In experiments on Mn3O4 (I41/amd), the bulk modulus is 137.4 GPa. When manganese(II,III) oxide (space group No. 141) is calculated with GGA-PBE, the bulk modulus is 117 GPa.
We ran revPBE+D3 on Na<sub>2</sub>ZnGe<sub>2</sub>S<sub>6</sub> (space group No. 9) and found that its lattice constant a is 7.118 Å, its lattice constant b is 12.245 Å, its lattice constant c is 11.268 Å and its cell angle β is 99.38 degrees.
Experimentally, CdF2 (Fm-3m) has a formation enthalpy of -2.38 eV/atom (298 K). When fluorite cadmium fluoride is calculated with rev-vdW-DF2, the formation energy is -2.27 eV per atom.
We ran optB88-vdW on aluminum oxyhydroxide (space group No. 31) and found that its calculated least direct gap is 5.91 eV.
As measured, CaMoO4 (I41/a) has a highest zone-centre phonon of 877 cm⁻¹ (Raman spectroscopy). When scheelite-type calcium molybdate is calculated with HSE06+D3 (remark: without LO-TO splitting), the highest zone-center phonon frequency is 936 cm⁻¹.
Experimentally, BaAg2SnS4 (I222) has a = 6.854, b = 7.127, c = 8.117 Å (diffraction, on the paper's own axes). When BaAg<sub>2</sub>SnS<sub>4</sub> (space group No. 23) is calculated with optB86b-vdW, the lattice constant a is 6.847 Å, the lattice constant b is 7.178 Å and the lattice constant c is 8.073 Å.
When Rb<sub>2</sub>Cu<sub>2</sub>TiS<sub>4</sub> (space group No. 132) is calculated with revPBE, the formation energy is -1.02 eV per atom.
When tetragonal sodium thiophosphate (space group No. 114) is calculated with RPBE (remark: the highest polar mode's), the TO phonon at Γ is 533 cm⁻¹.